Simulation summary

[HSE06 with spin-orbit coupling where it matters, over all directions] orthorhombic Ta2ZnO6 in Imm2, no. 44: electron band mass = 0.90 m0
[r2SCAN meta-GGA] tetragonal W4Ta5 in I4/mmm, no. 139, dilute Cu dopant: solution energy of Cu = 0.98 eV, solution energy of Cu referenced to its chemical potential at saturation = 0.98 eV, Cu solute misfit volume ΔV = -2.5 Å^3, ΔH_sol(saturation) − ΔH_sol(elemental reference) = 0.00 eV
[r2SCAN+rVV10] monoclinic Cs3GeTe3 in C2/c, no. 15: volume = 44 Å3/atom [measured: volume = 43.44 Å³/atom (diffraction)]
[r2SCAN meta-GGA] tetragonal InSrN in P4/nmm, no. 129: volume = 21 Å3/atom